DFT results

cubic spinel zinc gallate / hybrid DFT (HSE06) / lattice thermal conductivity κa at 300 K (Boltzmann transport, HSE06 hybrid functional) 23.32 W m-1 K-1 / lattice thermal conductivity along the b axis at 300 K from the Boltzmann transport equation with HSE06 23.32 W m-1 K-1 / lattice thermal cond. κ_latt ∥ c (T = 300 K, HSE06, Boltzmann eq.) 23.32 W m-1 K-1 / phonon MFP at 50% of cumulative κL at 300 K from the HSE06 Boltzmann transport equation 182.2 nm / isotropic average of κl at 300 K in the absence of isotopic disorder (HSE06 Boltzmann transport calculation) 23.68 W m-1 K-1 / fraction of the scattering of heat-carrying phonons arising from four-phonon (4ph) processes in an HSE06 Boltzmann transport calculation at 300 K 4.2 %; vs experiment: thermal conductivity 22.1 W/(m K) (single crystal, 295 K, laser flash diffusivity), thermal conductivity 19.46 W/(m K) (polycrystal, 295 K)
Al₅As₃Se₃ in Pmm2 / hybrid DFT (HSE06) / lattice thermal conductivity κa at 300 K (Boltzmann transport, HSE06 hybrid functional) 23.23 W m-1 K-1 / lattice thermal conductivity along the b axis at 300 K from the Boltzmann transport equation with HSE06 9.06 W m-1 K-1 / lattice thermal cond. κ_latt ∥ c (T = 300 K, HSE06, Boltzmann eq.) 13.44 W m-1 K-1 / phonon MFP at 50% of cumulative κL at 300 K from the HSE06 Boltzmann transport equation 101.0 nm / isotropic average of κl at 300 K in the absence of isotopic disorder (HSE06 Boltzmann transport calculation) 16.11 W m-1 K-1 / fraction of the scattering of heat-carrying phonons arising from four-phonon (4ph) processes in an HSE06 Boltzmann transport calculation at 300 K 14.1 %
silver zinc tin sulfide in I4̄ / hybrid DFT (HSE06) / lattice thermal conductivity κa at 300 K (Boltzmann transport, HSE06 hybrid functional) 1.46 W m-1 K-1 / lattice thermal conductivity along the b axis at 300 K from the Boltzmann transport equation with HSE06 1.46 W m-1 K-1 / lattice thermal cond. κ_latt ∥ c (T = 300 K, HSE06, Boltzmann eq.) 1.37 W m-1 K-1 / phonon MFP at 50% of cumulative κL at 300 K from the HSE06 Boltzmann transport equation 49.5 nm / isotropic average of κl at 300 K in the absence of isotopic disorder (HSE06 Boltzmann transport calculation) 1.43 W m-1 K-1 / fraction of the scattering of heat-carrying phonons arising from four-phonon (4ph) processes in an HSE06 Boltzmann transport calculation at 300 K 30.3 %
ZB gallium(III) arsenide / hybrid DFT (HSE06) / lattice thermal conductivity κa at 300 K (Boltzmann transport, HSE06 hybrid functional) 45.05 W m-1 K-1 / lattice thermal conductivity along the b axis at 300 K from the Boltzmann transport equation with HSE06 45.05 W m-1 K-1 / lattice thermal cond. κ_latt ∥ c (T = 300 K, HSE06, Boltzmann eq.) 45.05 W m-1 K-1 / phonon MFP at 50% of cumulative κL at 300 K from the HSE06 Boltzmann transport equation 213.4 nm / isotropic average of κl at 300 K in the absence of isotopic disorder (HSE06 Boltzmann transport calculation) 46.09 W m-1 K-1 / fraction of the scattering of heat-carrying phonons arising from four-phonon (4ph) processes in an HSE06 Boltzmann transport calculation at 300 K 10.0 %; vs experiment: thermal conductivity 0.46 W/(cm K) (300 K), thermal conductivity 0.46 W/(cm K), or 46 W/(m K) (high resistivity)
huntite-type neodymium gallium borate / hybrid DFT (HSE06) / lattice thermal conductivity κa at 300 K (Boltzmann transport, HSE06 hybrid functional) 4.42 W m-1 K-1 / lattice thermal conductivity along the b axis at 300 K from the Boltzmann transport equation with HSE06 4.42 W m-1 K-1 / lattice thermal cond. κ_latt ∥ c (T = 300 K, HSE06, Boltzmann eq.) 5.52 W m-1 K-1 / phonon MFP at 50% of cumulative κL at 300 K from the HSE06 Boltzmann transport equation 12.6 nm / isotropic average of κl at 300 K in the absence of isotopic disorder (HSE06 Boltzmann transport calculation) 4.87 W m-1 K-1 / fraction of the scattering of heat-carrying phonons arising from four-phonon (4ph) processes in an HSE06 Boltzmann transport calculation at 300 K 16.7 %
rock-salt magnesium sulphide in Fm3̄m / hybrid DFT (HSE06) / lattice thermal conductivity κa at 300 K (Boltzmann transport, HSE06 hybrid functional) 15.72 W m-1 K-1 / lattice thermal conductivity along the b axis at 300 K from the Boltzmann transport equation with HSE06 15.72 W m-1 K-1 / lattice thermal cond. κ_latt ∥ c (T = 300 K, HSE06, Boltzmann eq.) 15.72 W m-1 K-1 / phonon MFP at 50% of cumulative κL at 300 K from the HSE06 Boltzmann transport equation 17.1 nm / isotropic average of κl at 300 K in the absence of isotopic disorder (HSE06 Boltzmann transport calculation) 16.44 W m-1 K-1 / fraction of the scattering of heat-carrying phonons arising from four-phonon (4ph) processes in an HSE06 Boltzmann transport calculation at 300 K 20.8 %
dolomite-type SrSn(BO₃)₂ in R3̄ / hybrid DFT (HSE06) / lattice thermal conductivity κa at 300 K (Boltzmann transport, HSE06 hybrid functional) 8.93 W m-1 K-1 / lattice thermal conductivity along the b axis at 300 K from the Boltzmann transport equation with HSE06 8.93 W m-1 K-1 / lattice thermal cond. κ_latt ∥ c (T = 300 K, HSE06, Boltzmann eq.) 5.39 W m-1 K-1 / phonon MFP at 50% of cumulative κL at 300 K from the HSE06 Boltzmann transport equation 43.6 nm / isotropic average of κl at 300 K in the absence of isotopic disorder (HSE06 Boltzmann transport calculation) 7.86 W m-1 K-1 / fraction of the scattering of heat-carrying phonons arising from four-phonon (4ph) processes in an HSE06 Boltzmann transport calculation at 300 K 6.7 %
MgGe(BO₃)₂ in R3̄ / hybrid DFT (HSE06) / lattice thermal conductivity κa at 300 K (Boltzmann transport, HSE06 hybrid functional) 20.46 W m-1 K-1 / lattice thermal conductivity along the b axis at 300 K from the Boltzmann transport equation with HSE06 20.46 W m-1 K-1 / lattice thermal cond. κ_latt ∥ c (T = 300 K, HSE06, Boltzmann eq.) 11.83 W m-1 K-1 / phonon MFP at 50% of cumulative κL at 300 K from the HSE06 Boltzmann transport equation 37.0 nm / isotropic average of κl at 300 K in the absence of isotopic disorder (HSE06 Boltzmann transport calculation) 18.44 W m-1 K-1 / fraction of the scattering of heat-carrying phonons arising from four-phonon (4ph) processes in an HSE06 Boltzmann transport calculation at 300 K 3.5 %
BCTSe in Ama2 / hybrid DFT (HSE06) / lattice thermal conductivity κa at 300 K (Boltzmann transport, HSE06 hybrid functional) 1.18 W m-1 K-1 / lattice thermal conductivity along the b axis at 300 K from the Boltzmann transport equation with HSE06 0.94 W m-1 K-1 / lattice thermal cond. κ_latt ∥ c (T = 300 K, HSE06, Boltzmann eq.) 1.30 W m-1 K-1 / phonon MFP at 50% of cumulative κL at 300 K from the HSE06 Boltzmann transport equation 32.7 nm / isotropic average of κl at 300 K in the absence of isotopic disorder (HSE06 Boltzmann transport calculation) 1.15 W m-1 K-1 / fraction of the scattering of heat-carrying phonons arising from four-phonon (4ph) processes in an HSE06 Boltzmann transport calculation at 300 K 7.5 %
mercuric sulfide in P6₃mc / hybrid DFT (HSE06) (remark: k-mesh untested) / lattice thermal conductivity κa at 300 K (Boltzmann transport, HSE06 hybrid functional) 1.66 W m-1 K-1 / lattice thermal conductivity along the b axis at 300 K from the Boltzmann transport equation with HSE06 1.66 W m-1 K-1 / lattice thermal cond. κ_latt ∥ c (T = 300 K, HSE06, Boltzmann eq.) 2.02 W m-1 K-1 / isotropic average of κl at 300 K in the absence of isotopic disorder (HSE06 Boltzmann transport calculation) 1.79 W m-1 K-1 / lattice contribution to the thermal conductivity at 300 K, maximum over all directions (Boltzmann transport, HSE06) 2.02 W m-1 K-1
ordered BeTe₀.₅Se₀.₅ in I4̄2d / hybrid DFT (HSE06) / lattice thermal conductivity κa at 300 K (Boltzmann transport, HSE06 hybrid functional) 46.09 W m-1 K-1 / lattice thermal conductivity along the b axis at 300 K from the Boltzmann transport equation with HSE06 46.09 W m-1 K-1 / lattice thermal cond. κ_latt ∥ c (T = 300 K, HSE06, Boltzmann eq.) 46.80 W m-1 K-1 / phonon MFP at 50% of cumulative κL at 300 K from the HSE06 Boltzmann transport equation 179.0 nm / isotropic average of κl at 300 K in the absence of isotopic disorder (HSE06 Boltzmann transport calculation) 75.62 W m-1 K-1 / fraction of the scattering of heat-carrying phonons arising from four-phonon (4ph) processes in an HSE06 Boltzmann transport calculation at 300 K 6.0 %
ScV₂O₆ in Cm / hybrid DFT (HSE06) (remark: without scattering by spins) / lattice thermal conductivity κa at 300 K (Boltzmann transport, HSE06 hybrid functional) 2.42 W m-1 K-1 / lattice thermal conductivity along the b axis at 300 K from the Boltzmann transport equation with HSE06 3.06 W m-1 K-1 / lattice thermal cond. κ_latt ∥ c (T = 300 K, HSE06, Boltzmann eq.) 3.14 W m-1 K-1 / isotropic average of κl at 300 K in the absence of isotopic disorder (HSE06 Boltzmann transport calculation) 2.79 W m-1 K-1 / lattice contribution to the thermal conductivity at 300 K, maximum over all directions (Boltzmann transport, HSE06) 3.55 W m-1 K-1
PbMn₂O₆ in P3̄1m / hybrid DFT (HSE06) (remark: without scattering by spins) / lattice thermal conductivity κa at 300 K (Boltzmann transport, HSE06 hybrid functional) 20.04 W m-1 K-1 / lattice thermal conductivity along the b axis at 300 K from the Boltzmann transport equation with HSE06 20.04 W m-1 K-1 / lattice thermal cond. κ_latt ∥ c (T = 300 K, HSE06, Boltzmann eq.) 17.09 W m-1 K-1 / isotropic average of κl at 300 K in the absence of isotopic disorder (HSE06 Boltzmann transport calculation) 19.13 W m-1 K-1 / lattice contribution to the thermal conductivity at 300 K, maximum over all directions (Boltzmann transport, HSE06) 20.04 W m-1 K-1
Ag₂ZrTe₃ in C2/m / hybrid DFT (HSE06) / lattice thermal conductivity κa at 300 K (Boltzmann transport, HSE06 hybrid functional) 0.83 W m-1 K-1 / lattice thermal conductivity along the b axis at 300 K from the Boltzmann transport equation with HSE06 1.14 W m-1 K-1 / lattice thermal cond. κ_latt ∥ c (T = 300 K, HSE06, Boltzmann eq.) 0.68 W m-1 K-1 / phonon MFP at 50% of cumulative κL at 300 K from the HSE06 Boltzmann transport equation 38.7 nm / isotropic average of κl at 300 K in the absence of isotopic disorder (HSE06 Boltzmann transport calculation) 0.89 W m-1 K-1 / fraction of the scattering of heat-carrying phonons arising from four-phonon (4ph) processes in an HSE06 Boltzmann transport calculation at 300 K 16.8 %
Y₂GaSe in Cmcm / hybrid DFT (HSE06) (remark: without scattering by electrons; metallic, and in good metals electrons carry most of the heat; the lattice part leaves out scattering by electrons, so may be too high) / lattice thermal conductivity κa at 300 K (Boltzmann transport, HSE06 hybrid functional) 12.99 W m-1 K-1 / lattice thermal conductivity along the b axis at 300 K from the Boltzmann transport equation with HSE06 6.16 W m-1 K-1 / lattice thermal cond. κ_latt ∥ c (T = 300 K, HSE06, Boltzmann eq.) 14.10 W m-1 K-1 / isotropic average of κl at 300 K in the absence of isotopic disorder (HSE06 Boltzmann transport calculation) 11.40 W m-1 K-1 / lattice contribution to the thermal conductivity at 300 K, maximum over all directions (Boltzmann transport, HSE06) 14.10 W m-1 K-1